According to r2SCAN meta-GGA, cubic Ca₃Tl [#225] has a calculated bandgap of 0.00 eV. According to DFT (PBE), cubic MgIrPtGa [#216] has a density of 13.45 g/cc, an energy relative to the most stable decomposition products of 53 meV per atom, a cohesive energy E_c of 4.80 eV/atom and a total density of states (TDOS) at E_F of 0.45 per eV per atom. According to r2SCAN+rVV10, InO(OH) [Pmn21] has a density of 6.19 g/cc and an energy relative to the most stable decomposition products of -8 meV per atom. Experimentally, it has a density of 6.25 g/cm³ (X-ray density). At the r2SCAN+D4 level, rhombohedral ZrCl (zirconium(I) chloride) [#166] shows a cell volume per atom of 23.0 Å3/atom. In the lab, it shows a volume of 22.37 Å³/atom (diffraction). According to r2SCAN+rVV10, Cs2AuInBr6 [Fm-3m] has a magnetic moment per atom of 0.00 μB per atom. At the an optimally tuned hybrid (PBE-based, with a spin-orbit correction) level, cubic Cs₂MgHgF₆ [#225] shows a calculated smallest vertical gap minus fundamental gap at the optimally tuned hybrid level of 0.00 eV. According to r2SCAN+D4, orthorhombic ThSCl₂ [#62] has a calculated bandgap of 2.65 eV. At the r2SCAN+rVV10 level, Cs2Mn3Te4 [Ibam] shows a degree of spin polarisation of a current flowing in the best direction of 0.0 %, a maximum altermagnetic spin splitting of 0.00 eV, a mean altermagnetic band splitting of 0.000 eV and a stabilization energy of the best altermagnetic state over the best non-altermagnetic state of -108.0 meV per magnetic atom. At the G0W0 with the Bethe-Salpeter equation (from r2SCAN) level, CaYAlO4 [I4mm] shows a G0W0-BSE energy of the first direct exciton of 6.21 eV and a calculated exciton binding energy E_b accounted for in the optical band gap of 0.49 eV. According to r2SCAN meta-GGA, tetragonal NaAcO₂ [#141] has a r2SCAN high-frequency relative permittivity of 3.49. At the DFT (PBE) level, tetragonal HB₂O₂ [#122] shows a density of 0.56 g/cc, an energy relative to the most stable decomposition products of 143 meV per atom and a cohesive energy E_c of 5.66 eV/atom. According to r2SCAN+rVV10, rhombohedral TlYTe₂ [#166] has a cell volume per atom of 34.3 Å3/atom. According to DFT (PBE), tetragonal ScW₅Pt₂ [#123] has a density of 16.77 g/cc, an energy relative to the most stable decomposition products of 236 meV per atom, a cohesive energy E_c of 7.33 eV/atom and a total density of states (TDOS) at E_F of 0.71 per eV per atom. According to r2SCAN+rVV10, wurtzite manganese monoselenide has a largest atomic magnetic moment of 4.24 Bohr magnetons, a magnetisation μ_0M of 0.00 T and an energetic preference for ferromagnetism over the lowest-lying alternative ordering of -133 meV per magnetic atom. At the DFT (PBE) level, cubic Rh₂NbAl [#225] shows a cell volume per atom of 15.2 Å3/atom. According to r2SCAN+rVV10, tetragonal Cs₂NiO₂ [#139] has a calculated E_g (direct) of 2.20 eV.